## Au2 Si2 Sr1 [I4/mmm, tetragonal]
r2SCAN results
L* value: 81
CIELAB a*: 2
b*: 1
C* value in CIELAB color space: 2

## Mn1 O8 Sn2 Sr2 [C2/m, monoclinic]
r2SCAN+U results
principal component of the electric field gradient at the strontium site: -6.69 ×10²¹ V/m²
ηQ(Sr): 0.04
abs(CQ) for Sr: 49.3 MHz
highest-frequency Sr NQR line: 8.22 MHz
principal component of the electric field gradient at the manganese site: 2.61 ×10²¹ V/m²
ηQ(Mn): 0.41

## Ag3 Ti1 Zn12 [P4/mmm, tetragonal]
r2SCAN results
mean Bader basin volume V_Bader of Ti: 11.3 Å3
mean Bader basin volume V_Bader of Ag: 17.8 Å3
mean Bader basin volume V_Bader of Zn: 14.3 Å3

## Ga3 Ni2 Ru1 [P4/mmm, tetragonal]
r2SCAN results
principal component of the electric field gradient at the nickel site: -1.88 ×10²¹ V/m²
ηQ(Ni): 0.00
abs(CQ) for Ni: 7.36 MHz
highest-frequency Ni NQR line: 3.68 MHz
principal component of the electric field gradient at the ruthenium site: 2.74 ×10²¹ V/m²
ηQ(Ru): 0.00

## CaPdGe [Pnma]
r2SCAN results
reflectivity (450 nm): 39 %
reflectivity (550 nm): 35 %
reflectivity (633 nm): 62 %
reflectivity (650 nm): 63 %

## Co(NO3)2·2H2O [P2_1/c, monoclinic]
r2SCAN+U+rVV10 results
abs(CQ) for N: 0.387 MHz
highest-frequency N NQR line: 0.373 MHz

## Y2Pt8As [Amm2]
r2SCAN results
4d orbital population per Y atom (occupied states): 1.9
occupied Y 4d band centre relative to EF: -3.24 eV
5d orbital population per Pt atom (occupied states): 8.9
occupied Pt 5d band centre relative to EF: -3.55 eV
4s orbital population per As atom (occupied states): 1.6
occupied As 4s band centre relative to EF: -12.72 eV

## GdScS2I2 [Pmm2]
HSE06 results
computed bandgap energy: 2.9 eV

## BiS2 [C2/m]
r2SCAN+rVV10 results
pressure coefficient of the band gap dE_g/dP: -65.6 meV/GPa
computed bandgap volume deformation potential αV: 1.55 eV
bulk modulus: 23.6 GPa
experimental value: BiS2 (monoclinic high-pressure phase, C2/m): bulk modulus = 35.5 GPa (powder XRD in diamond anvil cell)

## Au7 Sn1 [C2/m, monoclinic]
r2SCAN results
volume per atom: 18 Å³/atom

## La2US5 [Pnma]
r2SCAN results
mean Bader basin volume V_Bader of La: 20.5 Å3
mean Bader basin volume V_Bader of U: 19.0 Å3
mean Bader basin volume V_Bader of S: 25.8 Å3

## Au4In3Sb [Pmm2]
r2SCAN results
imaginary part of the dielectric constant due to interband transitions at 0.5 eV: 143
imaginary part of the dielectric constant due to interband transitions at 0.75 eV: 99
imaginary part of the dielectric constant due to interband transitions at 1 eV: 63
imaginary part of the dielectric constant due to interband transitions at 1.25 eV: 45
imaginary part of the dielectric constant due to interband transitions at 1.5 eV: 33
imaginary part of the dielectric constant due to interband transitions at 2 eV: 20

## As2 Si2 Zr5 [Cmce, orthorhombic]
r2SCAN results
plasma energy: 2.09 eV
RMS Fermi velocity: 3.26 ×10⁵ m/s
product of resistivity and mean free path: 38.9 ×10⁻¹⁶ Ω m²
ωp,min: 1.71 eV
maximum Drude plasma frequency: 2.37 eV
product of bulk resistivity and mean free path (ρ0λ) along the optimal axis: 32.0 ×10⁻¹⁶ Ω m²

## Ag1 Al1 S4 Sn1 [I-4, tetragonal]
r2SCAN results
mean Bader basin volume V_Bader of Ag: 22.1 Å3
mean Bader basin volume V_Bader of Al: 5.3 Å3
mean Bader basin volume V_Bader of Sn: 18.5 Å3
mean Bader basin volume V_Bader of S: 30.8 Å3

## Rb6SnF12 [R-3]
r2SCAN results
N(EF) with SOC: 0.76 per eV per atom

## Mg6IrPd2 [P-3m1]
r2SCAN results
unscreened Drude plasma energy: 5.30 eV
minimum unscreened plasma energy over polarizations: 5.08 eV
energy of the lowest-lying plasmon: 13.10 eV
−ε′/ε″ (633 nm): 0.62
opaque-surface solar absorptance α_sol: 30 %
luminous transmittance of a 10 nm thick film: 29 %

## Cl6 Nb1 Tl1 [C2/c, monoclinic]
r2SCAN+rVV10 shifted to the HSE06 gap results
E_onset (direct absorption, α = 1/μm): 3.24 eV
computed absorption edge offset above Eg: 0.07 eV
E_onset (direct absorption, α = 10/μm): 3.42 eV
direct contribution to the absorption coefficient at 589 nm: 0.00 per μm
ideal solar conversion efficiency of a 0.5 micron thick PV cell without phonon-assisted absorption: 2.6 %

## Co1 Cu1 Ge1 S4 [Imma, orthorhombic]
HSE06 results
computed Eg^dir: 0.96 eV
bandgap calculated with spin–orbit coupling (SOC): 0.94 eV

## Ac2 Ce1 O6 Y1 [P2_1/c, monoclinic]
r2SCAN+U results
net spin moment: 0.1 μB per atom

## TiTaSe4 [C2/m]
r2SCAN+rVV10 results
density of electronic states at εF: 0.38 per eV per atom

## ordered NaI0.5Cl0.5 [R-3m, rhombohedral]
r2SCAN+rVV10 shifted to the HSE06 gap results
E_onset (direct absorption, α = 1/μm): 4.56 eV
computed absorption edge offset above Eg: 0.30 eV
E_onset (direct absorption, α = 10/μm): 6.43 eV
direct contribution to the absorption coefficient at 589 nm: 0.00 per μm
ideal solar conversion efficiency of a 0.5 micron thick PV cell without phonon-assisted absorption: 0.0 %

## Mn1 Na1 S4 Ti1 [P2/m, monoclinic]
r2SCAN results
manganese 3d density of states at the Fermi energy per eV per manganese atom: 0.30
titanium 3d density of states at the Fermi energy per eV per titanium atom: 0.33
sulfur 3p density of states at the Fermi energy per eV per sulfur atom: 0.15

## Cs1 I6 La1 Sn1 [P312, trigonal]
r2SCAN+rVV10 results
hole eff. mass (ab plane): 3.5 m_0
hole mass parallel to the c-axis: 4.1 m_0

## In1 La2 Ru1 [Cmcm, orthorhombic], 99Ru Mössbauer spectrum
r2SCAN results
isomeric shift of ruthenium referred to Ru metal: 0.23 mm/s
eQV_zz(Ru): -1.18 mm/s
principal component of the electric field gradient at the ruthenium site: -15.2 ×10²¹ V/m²
ηQ(Ru): 0.14